Y3Zn2In [P4/mmm] | GAM | computed band gap: 0.00 eV
MgZn3Se4 [P-43m, #215] | DFT-r2SCAN | CBM effective mass: 0.15 m0
InAl2NAs2 [P3m1, #156] | DFT-r2SCAN | lowest zone-center optical phonon frequency (negative if imaginary): 59.07 cm^-1
GaAl5N5P [P3m1, #156] | DFT-PBEsol | unit-cell parameter a: 3.210 Å | lattice parameter c: 15.86 Å | crystal density: 3.587 g/cm3 | avg. NN distance rNN: 1.941 Å | shortest bond length from P to its first coordination sphere: 2.207 Å | largest P–ligand distance in the first coordination shell: 2.375 Å
MgCd2S2Te [P3m1, #156], (0001)-plane biaxial strain: +1.5% | DFT-r2SCAN | volume: 28.1 A^3/atom
NaCuC2 [P4/mmm, #123] | rev-vdW-DF2 (remark: doubtful) | orientationally averaged effective hole mass (harmonic average): 1.635 m0
scandium niobate (ScNbO4) [Cmc21, #36], (001)-plane biaxial strain: +2.4% | HSEsol | volume: 12.8 A^3/atom
Na2GeBr2Cl2 [Cmmm] | TM (remark: doubtful: the cell and its end members may not have kept one structure) | mixing energy relative to Na2GeBr4 and Na2GeCl4 in the Cmmm structure: -11.43 meV atom⁻¹
rock salt cadmium(II) sulfide [Fm-3m, #225], (110)-plane biaxial strain: -0.5% | DFT-PBEsol (remark: without LO-TO splitting) | highest phonon wavenumber at q = 0 (without LO–TO splitting): 154 cm^-1; vs measured: CdS (F-43m): highest zone-centre phonon = 246 cm⁻¹ (film, 4.1 nm, 100 K, in situ resonant Raman)
GeSiC2 [P-6m2, #187], +1% uniaxial deformation along [11-20], cell otherwise fixed | HSE06+D3(BJ) | computed band gap: 2.04 eV
ScPdAs [F-43m, #216] | DFT-r2SCAN | unit-cell parameter a: 6.104 Å | crystal density: 6.609 g/cm3 | avg. NN distance rNN: 2.643 Å
copper(II) stannate (CuSnO3) [Pmma, #51] | PBEsol+SOC | net magnetization: 0.19 μB per atom
BiSbTe3 [P2/m, #10] | r2SCAN+D4 | orientationally averaged effective hole mass (harmonic average): 0.155 m0 | mixing energy relative to Sb2Te3 and Bi2Te3 in the R-3m structure: 2.182 meV atom⁻¹; vs measured: BiSbTe3 (R-3m): hole mass = 0.14 m_e (single crystal, cyclotron mass, p-type metallic sample, Shubnikov-de Haas oscillations)
KVCl6 [R-3, #148] | DFT-PBEsol | bulk modulus K: 12 GPa
tungsten pentafluoride (WF5) [C2/c, #15], (001)-plane biaxial strain: +1.2% | r2SCAN+rVV10 | lowest zone-center optical phonon frequency (negative if imaginary): 64.80 cm^-1
A15 Mo3Pt | DFT-r2SCAN | Poisson's ratio νH in the Hill approximation: 0.359 | polycrystalline P-wave velocity: 5.585 km s⁻¹ | transverse wave speed cT in a polycrystalline solid: 2.618 km s⁻¹ | ΘD (elastic): 351.7 K